HSE06+D3(BJ) run on Ge2STe3 (Cm), +0.8% biaxial strain in the (001) plane (remark: doubtful: a label or description may not fit the structure that was computed) finished: calculated electronic band gap = 0.4 eV
GLLB-SC run on TiGeO4 (Cmmm, no. 65), -0.75% uniaxial strain along [001] finished: calculated electronic band gap = 3.2 eV
r2SCAN run on K2LiIrBr6 (P-3m1, no. 164) finished: calculated electronic band gap = 2.0 eV
r2SCAN run on Sn3Si4C3 (R3m, no. 160), +3% biaxial strain in the (0001) plane, other dimensions held finished: calculated electronic band gap = 0.0 eV
HSE06 run on Ba2BiSbO6 (R-3, no. 148), +2% biaxial strain in the (0001) plane finished: calculated electronic band gap = 2.9 eV
PBE0 run on SrAgSCl (P4/nmm), -2.4% uniaxial strain along [001] finished: calculated electronic band gap = 2.8 eV
HISS run on ordered Cd0.5Hg0.5Te (R3m, no. 160) finished: calculated electronic band gap = 0.9 eV
HSE06 run on MgHgTe2 (P-4m2), on the lattice of CdHgTe2 finished: calculated electronic band gap = 1.3 eV
HSE06 run on orthorhombic YAlO3, +2.4% uniaxial strain along [100] finished: calculated electronic band gap = 7.4 eV
r2SCAN run on Fr3HF2 (P-3m1, no. 164) finished: calculated electronic band gap = 3.0 eV
evGW@r2SCAN run on GaAl2P2As (P3m1, no. 156), at 2 GPa finished: calculated electronic band gap = 2.2 eV
PBEsol run on hexagonal Gd2O3 (P-3m1), -3.6% biaxial strain in the (10-10) plane finished: calculated electronic band gap = 3.0 eV [observed: unstrained Gd2O3 (Ia-3): band gap 5.4 eV (at an unstated temperature)]
evGW@r2SCAN run on NaS (P-1, no. 2) finished: calculated electronic band gap = 4.8 eV
MN15-L run on Sc2InYN4 (P2/m) finished: calculated electronic band gap = 1.3 eV
GW (G0W0 from r2SCAN) run on ZnHgGe2O6 (R3) finished: calculated electronic band gap = 2.5 eV
LDA run on SrC2 (C2/m, no. 12) finished: calculated electronic band gap = 2.2 eV